DFT results

crystal	symmetry	case	theory	remark	result	measured
GaAlB2N4	R3m, No. 160	-	DFT-PBEsol	-	orientationally averaged effective hole mass (harmonic average) 0.632 m₀; shear modulus (VRH average) 135.4 GPa; VRH-averaged elastic modulus E 344.5 GPa; elastic modulus C11 415.0 GPa; elastic modulus C12 175.2 GPa	-
SrIrFeGe2	I-4m2, No. 119	-	BEEF-vdW	-	total magnetic moment per atom 0.19 μB per atom	-
HfZr3SSe7	P3m1, No. 156	-	revPBE0	-	computed energy gap 1.73 eV	-
TiNbWAl	I4/mmm, No. 139	-	LDA (VWN)	-	electronic DOS in a window of about ±0.4 eV centered on the Fermi energy 0.623 states/eV per atom	-
YTiS	P4/nmm, No. 129	-	DFT-HSE06	-	electronic DOS in a window of about ±0.2 eV centered on the Fermi energy 0.235 states/eV per atom; spin polarization near the Fermi level -19.83 %; shear modulus (VRH average) 61.71 GPa; VRH-averaged elastic modulus E 152.0 GPa; elastic modulus C11 164.6 GPa; elastic modulus C12 96.83 GPa	-
In3Al2PAs4	R3m, No. 160	-	DFT-PBEsol	-	enthalpy of formation -0.28 eV per atom	-
chalcopyrite AgAlTe2	-	biaxial ε∥ = +1.6%, (110) plane	r2SCAN+D3(BJ)	-	cell volume per atom 30.7 Å3/atom	unstrained AgAlTe2 (I-42d): volume = 29.31 Å³/atom (diffraction)
Ba2CuAu	P63/mmc, No. 194	[1-100] axis strained uniaxially by +1.5%	DFT-PBEsol	-	cell volume per atom 36.2 Å3/atom	-
BaRaSr4S6	C2/m	-	OFR2	doubtful: it includes the strain energy of another functional's geometry	mixing energy relative to RaSr2S3 and BaSr2S3 in the P-3m1 structure 1.368 meV/atom	-
LiH	R3m, No. 160	biaxial ε∥ = -1.5%, (0001) plane	rev-vdW-DF2	-	strain energy Es 1.287 meV/atom; average in-plane stress (tensile positive) -1.720 GPa	-
Ba2LaNbO6	I4/m	-0.8% uniaxial strain along [100]	DFT-HSE06	-	computed energy gap 4.60 eV	-
Nb3C	Cmcm, No. 63	-	DFT-PBEsol	-	enthalpy of formation -0.16 eV per atom	-
CaRu2Ga3	P6/mmm, No. 191	-	PBEsol+DMFT	-	computed energy gap 0.00 eV	-
Na3Sc2AlSb3H3	R3, No. 146	-	r2SCAN+SOC	doubtful	average electron effective mass 1.47 m₀	-
stannite Cu2HgSiTe4	-	+1.6% [100] uniaxial strain, lateral dimensions fixed	DFT-HSE06	-	computed minimum vertical band gap 0.754 eV	-
Nb2Te	P4/nmm, No. 129	-	r2SCAN+D3(BJ)-ATM	-	electronic DOS in a window of about ±0.4 eV centered on the Fermi energy 0.610 states/eV per atom	-